| Compound | Symmetry | Case | Theory | Remark | Result | observed |
|---|---|---|---|---|---|---|
| 3C-aluminium nitride | - | - | r2SCAN | - | B0 212 GPa | AlN (P63mc): bulk modulus = 200 GPa (polycrystal, ultrasonic) |
| Ni3Cu | P4/mmm | - | r2SCAN | - | DOS near EF (about ±0.2 eV) 0.962 states/eV per atom; Fermi-surface average of vF 3.039 10⁵ m/s; spin polarization near the Fermi level -67.38 %; max. atomic spin moment ms 0.777 μ_B | - |
| CrMo3Ru2 | R-3m, #166 | +2.4% biaxial strain parallel to (11-20) | MACE-MPA-0 (machine-learned potential) | - | cell volume per atom 14.9 Å³/atom | - |
| PdNiF6 | R-3, #148 | strained +2.25% in shear between [0001] and [11-20] | r2SCAN | - | net spin moment 0.25 μB/atom | unstrained PdNiF6 (LiSbF6 type, R-3): saturation moment per atom = 0.177 μB (4.2 K, magnetization vs 1/H) |
| HgGeS | P3m1, #156 | +2.4% biaxial strain parallel to (0001) | optB86b-vdW | - | elastic strain energy 3.821 meV per atom; average in-plane stress (σxx + σyy)/2 (tensile > 0) 0.905 GPa | - |
| MgCdZn2Se2S2 | C2, #5 | - | MACE-MPA-0+D3(BJ) (machine-learned potential) | - | vt (polycrystal) 2.191 km/s; elastic Debye temperature θD 257.0 K | - |
| Cu2IrGa | P4/mmm, #123 | - | PBEsol | - | elastic constant C13 158.1 GPa; elastic constant C33 274.3 GPa; elastic constant C44 108.3 GPa; Hill-averaged Poisson ratio 0.324; longitudinal wave speed cL in a polycrystal 4.970 km/s; vt (polycrystal) 2.534 km/s | - |
| IrRh5Co4 | Cmmm, #65 | - | PBEsol | not the ground state | DOS near EF (about ±0.4 eV) 1.492 states/eV per atom; spin polarization near the Fermi level -1.89 %; arithmetic mean of the Voigt and Reuss shear moduli 154.8 GPa; Young's modulus E in the Hill approximation 387.6 GPa; largest normal-mode wavenumber at the simulation cell's Brillouin-zone center 263.5 1/cm; max. atomic spin moment ms 1.245 μ_B | - |
| MgPtO3 | Cmcm | - | PET-OMAD-S (machine-learned potential) | - | cell volume per atom 10.1 Å³/atom | - |
| LaYCN2O2 | P3m1, #156 | at 20 GPa | r2SCAN | - | minimum optical phonon frequency ω_min at the Γ point (imaginary modes negative) 94.55 1/cm | - |
| SrTaO2 | C2/m | - | PBEsol | - | mass per unit volume 9.711 g/cm³; nearest-neighbor distance averaged over all atoms 2.277 Å; lattice parameter a 5.723 Å; lattice constant b 3.284 Å; c lattice constant 5.787 Å; ∠(a, c) of the conventional cell 109.1 deg | - |
| Zn4S3Te | R3m, #160 | -4.5% [0001] uniaxial strain | PBEsol | - | minimum optical phonon frequency ω_min at the Γ point (imaginary modes negative) 36.29 1/cm | - |
| BaAs2B2O7 | R32, #155 | - | PBEsol | - | cell volume per atom 12.7 Å³/atom | - |
| CuPt-ordered InGaP2 | R3m | +2% biaxial strain in the (10-10) plane | HSE06 | - | computed bandgap energy 1.24 eV | unstrained InGaP2 (CuPt-ordered, R3m): band gap = 1.8 eV (298 K, approximate, spontaneously ordered sample) |
| Sr2K2NiO2Se2 | I4/mmm, #139 | - | HSE06 | - | net spin moment 0.22 μB/atom | - |
| Sr2CdSi | Amm2, #38 | - | HSEsol | without LO-TO splitting | highest-frequency Γ mode without LO–TO splitting 234 1/cm | - |
| bismuth oxyselenide | I4/mmm, #139 | - | HISS | - | computed bandgap energy 1.51 eV | - |
| Al5C3N | P63mc, #186 | -1% biaxial strain parallel to (0001) | PBEsol | without LO-TO splitting | highest-frequency Γ mode without LO–TO splitting 865 1/cm | unstrained Al5C3N (P63mc): highest zone-centre phonon = 855 cm⁻¹ (powder, Raman backscattering) |
| V8Pd | I4/mmm | at 3 GPa | SevenNet-l3i5 (machine-learned potential) | - | cell volume per atom 13.6 Å³/atom | - |
| Mg6CdZnTe8 | P4/mmm, #123 | - | BLYP | doubtful | DOS near EF (about ±0.4 eV) 0.297 states/eV per atom | - |
| Hf2ZrTiN4 | Cmmm, #65 | - | r²SCAN-L | doubtful: the k-mesh, or the interpolation on it, may be too coarse | DOS near EF (about ±0.2 eV) 0.401 states/eV per atom | - |
| RbBrF2 | R-3m, #166 | - | vdW-DF-cx | - | electron effective mass m* 1.10 m_0 | - |
| Ba3Sc4O9 | R-3m, #166 | - | TM | - | cell volume per atom 14.5 Å³/atom | - |
| SnGeSi2O8 | P2/m, #10 | - | SOGGA | - | electron effective mass m* 0.30 m_0 | - |